DFT results

Mg3Ga (No. 221) by r2SCAN -> volume per atom 20.0 Å^3/atom
In2ZnSnN4 (No. 6) by PBEsol -> volume per atom 14.5 Å^3/atom
V5Si (R-3m) by TM -> volume per atom 13.3 Å^3/atom
Ge3Si4C7 (R3m) by r2SCAN -> volume per atom 11.0 Å^3/atom
Nb2Ti2C3 (No. 160) by PBEsol -> volume per atom 11.7 Å^3/atom
Li2CaCl2Br2 (No. 65) by PET-MAD-S 1.6 (machine-learned potential) -> volume per atom 23.9 Å^3/atom
SnGe3 (R3m) by optB88-vdW -> volume per atom 27.7 Å^3/atom
Ba2SrPbTe2S2 (P2/m) by vdW-DF-cx -> volume per atom 34.5 Å^3/atom
Mg4Ag3Ga (No. 123) by r2SCAN -> volume per atom 18.2 Å^3/atom
Cd2STe (P3m1) by PBEsol -> volume per atom 29.3 Å^3/atom
La2Ni2GeP (No. 187) by PBEsol -> volume per atom 19.5 Å^3/atom
YScC (No. 10) by MS-B86bl -> volume per atom 20.8 Å^3/atom
TaVNi6 (Cmmm), +3% uniaxial strain along [100] by HISS -> volume per atom 11.4 Å^3/atom
Au3AsTe4 (No. 121), +2.25% biaxial strain in the (001) plane by PBEsol -> volume per atom 30.2 Å^3/atom
MAX-phase Ta2GaC, +2.4% uniaxial strain along [1-100] by HSEsol -> volume per atom 14.0 Å^3/atom
Sr2CdI6 (No. 162), at 3 GPa by rVV10 -> volume per atom 37.3 Å^3/atom
Cd5S2Se3 (R3m), +0.5% biaxial strain in the (0001) plane by vdW-DF2 -> volume per atom 30.7 Å^3/atom
CuPt-type GaAs0.5Sb0.5 by r2SCAN -> volume per atom 25.8 Å^3/atom
Mg2V2O7 (P-1), -3% biaxial strain in the (010) plane by r2SCAN -> volume per atom 11.6 Å^3/atom [lab value: unstrained Mg2V2O7 (P-1): volume 12.13 Å³/atom (diffraction)]
MgHgZnS3 (No. 156) by PBEsol -> volume per atom 22.3 Å^3/atom
Mg2SiO4 (Fd-3m), +2% biaxial strain in the (110) plane by r2SCAN+D4 -> volume per atom 9.6 Å^3/atom [lab value: unstrained Mg2SiO4 (Fd-3m): volume 9.36 Å³/atom (diffraction)]
ordered Zr0.5Ti0.5N (No. 164) by AM05 -> volume per atom 10.5 Å^3/atom
RbSbO2 (No. 15) by PBEsol -> volume per atom 20.7 Å^3/atom
Fr2TlInCl6 (No. 225) by r2SCAN -> volume per atom 34.5 Å^3/atom
Ag2ZnSiSSe3 (No. 8), -1.6% biaxial strain in the (100) plane by LDA -> volume per atom 21.7 Å^3/atom
Sc3Ru2Ga (No. 123) by HSE06 -> volume per atom 17.2 Å^3/atom
ordered ZrPTe0.5Se0.5 (No. 44) by r2SCAN -> volume per atom 20.6 Å^3/atom
PdGa (No. 221) by r2SCAN -> volume per atom 14.6 Å^3/atom [lab value: PdGa (P213): volume 14.68 Å³/atom (295 K, diffraction)]
TaWMoC3 (R3) by PET-OMAD-S (machine-learned potential) -> volume per atom 10.6 Å^3/atom
CdGeTeO6 (No. 149) by PBEsol -> volume per atom 12.0 Å^3/atom
Ge2CN4 (No. 41) by PET-OMAD-S (machine-learned potential) -> volume per atom 14.8 Å^3/atom
Mg2HfTiN4 (P2/m), +1.5% uniaxial strain along [001] by PET-OMAD-S (machine-learned potential) -> volume per atom 10.5 Å^3/atom